DFT results

HSE06 predicts that As1 In5 P1 Sb3 [Imm2] (at 1 GPa) has a calculated smallest direct gap of 0.391 eV.

r2SCAN gives BaAg2As2 [I4/mmm] a formation enthalpy of -0.59 eV atom⁻¹.

PBEsol predicts that Al1 As1 B2 P2 [I-4m2] has a wavenumber of the lowest-lying optical phonon at the Brillouin zone centre (negative if imaginary) of 144.1 cm-1.

In the lab, unstrained VPt3 (I4/mmm) shows a volume of 14.58 Å³/atom (diffraction). HSE06 predicts that D022 VPt3 (-0.75% strain applied along the [110] axis) has a cell volume per atom of 14.8 A^3/atom.

PBEsol predicts that Cd2Mg2S3Se [Pmm2] (remark: without LO-TO splitting) has a maximum zone-center phonon frequency (no LO-TO splitting) of 365 cm-1.

As measured, MgSiO3 (Pbca) has a volume of 10.39 Å³/atom (diffraction). TPSS gives LiNbO3-type magnesium metasilicate a cell volume per atom of 8.5 A^3/atom.

SevenNet-l3i5 (machine-learned potential) predicts that La1 Mg2 Zn2 [I4/mmm] has a cell volume per atom of 22.9 A^3/atom.

In the lab, CaWO4 (I41/a) shows a Debye temperature of 246.5 K (from elastic constants extrapolated to 0 K, counting 2 ions (Ca, WO4) per formula unit). In the lab, CaWO4 (tetragonal, I41/a) shows a transverse speed of sound of 2.472 km/s (293 K, Hill average of measured adiabatic single-crystal elastic constants). PBEsol gives CaWO4 [I41/amd] a S-wave velocity of the polycrystalline material of 2.253 km/s and a Debye temperature from elastic wave velocities of 305.7 K.

r2SCAN predicts that NbWGeC3 [P3m1] has a density of 8.204 g/cc, a mean NN distance of 2.024 angstrom, a unit-cell edge length a of 3.241 angstrom, a unit-cell parameter c of 8.578 angstrom and an average distance from the Ge site to its 4 nearest neighbors of 1.994 angstrom.

MACE-MPA-0 (machine-learned potential) predicts that Ru3Cu2Al5 [P2/m] has a Voigt–Reuss–Hill shear modulus of 93.63 GPa, a VRH Young's modulus of 236.9 GPa, a VRH Poisson's ratio of 0.265, a polycrystalline longitudinal sound velocity of 6.475 km/s, a S-wave velocity of the polycrystalline material of 3.661 km/s and a Debye temperature from elastic wave velocities of 509.9 K.

Experiment gives MgTiO3 (R-3) a volume of 10.26 Å³/atom (diffraction). MACE-MPA-0 (machine-learned potential) predicts that magnesium titanate (MgTiO3) [Cmcm] has a cell volume per atom of 9.9 A^3/atom.

SOGGA predicts that Al1 Hf2 [P-62m] has a wavenumber of the lowest-lying optical phonon at the Brillouin zone centre (negative if imaginary) of 100.4 cm-1.